Neutral interstitial Mo in orthorhombic Mo3ReS8 in Pmm2, orthorhombic (vs. pure elements, 24 atoms/cell) was studied in PBE+rVV10L (remark: doubtful: it includes the strain energy of another functional's geometry), where its ΔEf equals 1.92 eV. A (001)-oriented surface of monoclinic Ru2Rh in C2/m, monoclinic (6.1 Å thick layer) was studied in DFT-PBEsol, where its computed band gap Eg equals 0.00 eV. A (110)-oriented surface of cubic AlN in Fm-3m, cubic (11.5 Å thick layer) was studied in DFT-PBEsol, where its specific surface energy equals 3.37 J/m^2. monoclinic Y2AlSnSi2 in C2/m, monoclinic was studied in PET-OMat-S (machine-learned potential), where its bulk modulus K equals 75 GPa. A (100)-oriented surface of orthorhombic MnAs in Pnma, orthorhombic (10.8 Å thick layer) was studied in DFT-PBEsol, where its mean nearest-neighbor separation equals 2.385 Å, its film thickness measured between the outermost atomic centers equals 10.73 Å and its shortest interatomic distance equals 2.343 Å. Within DFT (LDA), GaSc2AlO6 in R3 is found to have an effective mass of electrons of 0.61 m₀. rhombohedral CaMgSiCO6 in R3, rhombohedral was studied in DFT-HSE06, where its computed band gap Eg equals 6.05 eV. orthorhombic ordered Zr0.5Ti0.5Sn in Pmn21, orthorhombic was studied in PET-MAD-S 1.6 (machine-learned potential), where its volume equals 21.8 Å3/atom. Within rev-vdW-DF2, orthorhombic ordered W0.5Mo0.5Si2 in Cmme, orthorhombic (remark: doubtful: it includes the strain energy of another functional's geometry) is found to have a heat of formation of -0.39 eV/atom. Within DFT-PBE, a (100)-oriented surface of monoclinic Sr2LaTaAs4 in C2/m, monoclinic (7.1 Å thick layer) is found to have a specific surface energy of 1.08 J/m^2. rhombohedral LiCo3Fe3Ge4 in R3m, rhombohedral was studied in DFT-PBE, where its a-axis lattice constant equals 5.012 Å, its c-axis lattice parameter equals 19.12 Å, its mass density equals 7.688 g/cm3, its mean nearest-neighbor separation equals 2.421 Å and its average distance from Ge to its 6 nearest neighbors equals 2.468 Å. Within SevenNet-0 (machine-learned potential), a neutral Mo-on-Co antisite in MoWCo4 in F-43m (24-atom cell, from the pure elements) is found to have a ΔEf of 0.01 eV. Within DFT-r2SCAN, tetragonal ordered Hf0.5Zr0.5S2 in I-4m2, tetragonal is found to have a heat of formation of -1.71 eV/atom. Within DFT-PBE, a B-for-C substitution (site 2 of 2) in orthorhombic Hf2ZrC3 in Immm, orthorhombic (sublattice concentration 1/15) is found to have an electronic DOS in a window of about ±0.4 eV centered on the Fermi energy of 0.166 states/eV per atom. A (11-20)-oriented surface of 1H-CaAlSi (4.2 Å thick layer) was studied in PBE+D3, where its work function Φ equals 3.89 eV. The (001) surface of NiCu in C2/m (12.6 Å film) was studied in DFT (LDA), where its electronic DOS in a window of about ±0.2 eV centered on the Fermi energy equals 1.153 states/eV per atom. Within DFT (LDA), a free-standing 2D crystal of rhombohedral Cr2Se2Te in R3m, rhombohedral (3L) (remark: doubtful) is found to have a work function Φ of 5.49 eV. A (010)-oriented surface of orthorhombic InGaAlAs3 in Imm2, orthorhombic (8.3 Å thick layer) was studied in DFT-PBEsol, where its EA equals 4.03 eV. rocksalt CdS in Fm-3m, cubic was studied in DFT-r2SCAN, where its volume equals 20.3 Å3/atom. Experiment gives CdS (F-43m) a volume of 24.81 Å³/atom (diffraction). Within DFT-PBEsol, the (110) surface of AgPAsI in Pmm2 (11.0 Å film) (remark: doubtful: the cells may differ in a second way, such as a distortion that only some of them made, so their differences needn't come from the stated change) is found to have a work function Φ of 4.82 eV. triclinic LiZnPTeSe3 in P1, triclinic was studied in DFT-PBEsol, where its harmonic mean of the directional hole effective masses equals 0.631 m₀ and its ΔE_mix vs. I-4 LiZnPTe4 and I-4 LiZnPSe4 equals 4.049 meV per atom. Within DFT-PBEsol, orthorhombic TaNb2WO8 in Cmm2, orthorhombic is found to have an electronic DOS in a window of about ±0.4 eV centered on the Fermi energy of 0.410 states/eV per atom, a VRH shear modulus G of 104.3 GPa and a VRH Young's modulus of 276.8 GPa. monoclinic La4ScAlLu2O12 in Cm, monoclinic was studied in SevenNet-l3i5+D3(BJ) (machine-learned potential) (remark: doubtful: the cell and its end members may not have kept one structure), where its ΔE_mix vs. Pm La2ScLuO6 and Pm La2AlLuO6 equals 4.531 meV per atom. Within rev-vdW-DF2, a Cr-for-W substitution (site 2 of 2) in hexagonal ordered W0.75Mo0.25Se2 in P-6m2, hexagonal (sublattice concentration 1/9) (remark: doubtful) is found to have an a-axis lattice constant of 3.296 Å, a c-axis lattice parameter of 26.08 Å, an average nearest-neighbor distance at the 6-coordinate dopant site of 2.464 Å and a change in cell volume per atom of -0.667 %.